Simulation summary

[GFN1-xTB (tight binding)] GaAs (remark: without LO-TO splitting): highest zone-center phonon frequency = 213 cm⁻¹ [measured: highest zone-centre phonon 269 cm⁻¹ (far-infrared ellipsometry)]
[r2SCAN+D3(BJ)] HfSn2O6 in P-31m: calculated smallest direct gap = 3.748 eV
[LDA] LuAl2N3 in Imm2: formation energy = -1.62 eV per atom
[PBEsol] Sc2YGaN4 in C2/m: lowest optical phonon at the zone centre (negative if imaginary) = -90.09 cm⁻¹